Calculated properties

crystal  symmetry  case  theory  remark  result  experiment
orthorhombic Y₃Li₄Ge₄  Immm  -  vdW-DF2  doubtful: it includes the strain energy of another functional's geometry  formation energy per atom -0.6 eV per atom  -
monoclinic Ta₅W₂  C2/m  -  EAM (force field)  -  bulk modulus K 218 GPa  -
monoclinic Ti₈Si₂C₃N  Cm  under +1.5% shear between [001] and [010]  HSEsol  -  DOS near E_F (about ±0.4 eV) 0.312 states/eV per atom; strain-induced change in total energy 1.441 meV atom⁻¹; shear stress component 2.544 GPa  -
CaAuGa6  P4/mmm  at 5 GPa  r²SCAN  -  DOS near E_F (about ±0.2 eV) 0.223 states/eV per atom  -
trigonal lithium hexafluoromolybdate(IV) (Li₂MoF₆)  P312  biaxially strained by -1.5% in the (0001) plane, cell otherwise fixed  r²SCAN  -  nearest-neighbor distance averaged over all atoms 1.973 Å; distance from fluorine to the closest atom in its first coordination shell 1.963 Å; longest F bond length in the first coordination shell 2.032 Å  -
hexagonal calcium arsenide (Ca₃As₂)  P6₃/mmc  -  LDA  doubtful: it includes the strain energy of another functional's geometry  formation energy per atom -1.1 eV per atom  -
rhombohedral boron monoselenide (BSe)  R-3m  pressure: 4 GPa  HSE03  -  effective mass of electrons 0.32 mₑ  -
Ta5Au3  P4/mmm  -  HSE06  -  calculated bandgap 0.0 eV  -
orthorhombic La₂CuSn₆  Amm2  under biaxial strain of +1% in the (001) plane  PBEsol  -  DOS near E_F (about ±0.2 eV) 0.275 states/eV per atom; strain-induced change in total energy 2.031 meV atom⁻¹; average in-plane stress (tensile positive) 1.262 GPa  -
trigonal SnPt₂S₄Se₂  P3m1  under biaxial strain of -0.75% in the (0001) plane  HSE06+D3  -  calculated lowest direct bandgap 1.797 eV; strain-induced change in total energy 1.576 meV atom⁻¹; average in-plane stress (tensile positive) -1.493 GPa  -
cubic Au₇Ag  Fm-3m  -  PET-OMat-S (machine-learned potential)  -  formation energy per atom 0.0 eV per atom  -
monoclinic MnFeB₈  P2/m  -  WC  -  magnetic moment 0.0 μB/atom  -
trigonal Zr₃NbAl₂C₂  P3m1  under biaxial strain of +2% in the (0001) plane  PBEsol  -  V/N 17 Å³/atom  -
tetragonal MnGe₂  I4/mmm  -  MS-B86bl  -  DOS near E_F (about ±0.2 eV) 0.264 states/eV per atom; Fermi-surface average of v_F 4.664 10⁵ m/s; electron spin polarization in an energy window around E_F 69.59 %; highest spin magnetic moment among all atomic sites 1.168 μ_B  -
hexagonal Cs₄RbKP₂  P-6m2  -  PET-MAD-S 1.6 (machine-learned potential)  -  shear modulus (VRH average) 4.36 GPa; Hill-averaged Young's modulus 11.72 GPa; elastic stiffness constant C11 16.82 GPa; elastic stiffness constant C12 12.24 GPa; elastic stiffness constant C13 7.42 GPa; elastic stiffness constant C33 25.54 GPa  -
C3F5AuClN  P21/m  -  MS-B86bl  -  calculated lowest direct bandgap 3.626 eV  -
LaReIn5  P4/mmm  -  SCAN+rVV10  -  formation energy per atom -0.2 eV per atom  -
trigonal LaLuGeN₂O₂  P3m1  -  MS-PBEl  -  effective mass of electrons 0.54 mₑ  -
cubic BaPbGe₂O₆  Fm-3m  -  HSE06  -  calculated bandgap 0.9 eV  -
tetragonal zinc zirconate (ZnZrO₃)  I4/mcm  -  rigid-ion Morse (force field)  -  V/N 13 Å³/atom  -
tetragonal BaSb₄O₆  P4/mmm  -  r2SCAN+rVV10  -  DOS near E_F (about ±0.4 eV) 0.125 states/eV per atom  -
K4Na2SbBi  P-6m2  -1.2% uniaxial strain along [1-100]  evGW0@r2SCAN  -  calculated bandgap 0.9 eV  -
Co3Al2  R-3m  -  MACE-MPA-0 (machine-learned potential)  -  bulk modulus K 130 GPa  -
AgCr4MnSe8  F-43m  -1.6% biaxial strain in the (001) plane  PBEsol  -  calculated bandgap 0.0 eV  -
orthorhombic Ta₃Nb₂Pt  Cmmm  -  PBEsol  -  V/N 17 Å³/atom  -
bulk Janus 2H-MoSSe  -  -  r2SCAN+rVV10  -  shear modulus (VRH average) 34.75 GPa; Hill-averaged Young's modulus 83.70 GPa; elastic stiffness constant C11 149.7 GPa; elastic stiffness constant C12 -0.60 GPa; elastic stiffness constant C13 25.99 GPa; elastic stiffness constant C33 53.75 GPa  -
antiperovskite Ba3SnO  Pm-3m  +3% uniaxial strain along [001]  WC  -  V/N 32 Å³/atom  unstrained Ba3SnO (Pm-3m): volume 32.34 Å³/atom (diffraction)
trigonal Hf₂SnS₄Se₂  P-3m1  -  rev-vdW-DF2  -  formation energy per atom -1.2 eV per atom  -
Sc3RhPd2Ga3  P-62m  -  HISS+SOC  -  DOS near E_F (about ±0.2 eV) 0.473 states/eV per atom  -
tetragonal V₃B₂  P4/mbm  under biaxial strain of +0.8% in the (001) plane  r²SCAN  doubtful: two programs disagree under PBEsol  spectral reflectance at 589 nm 53.50 %; extinction coefficient κ (λ = 589 nm) 3.131; extinction coefficient κ (λ = 193 nm) 2.584  -
rhombohedral NaLiPb₂Cl₆  R3  -  PBEsol  -  bulk modulus K 21 GPa  -
trigonal CaMgPd₂Si₂  P-3m1  uniaxial strain ∥ [11-20]: -0.5%  r²SCAN  -  V/N 18 Å³/atom  -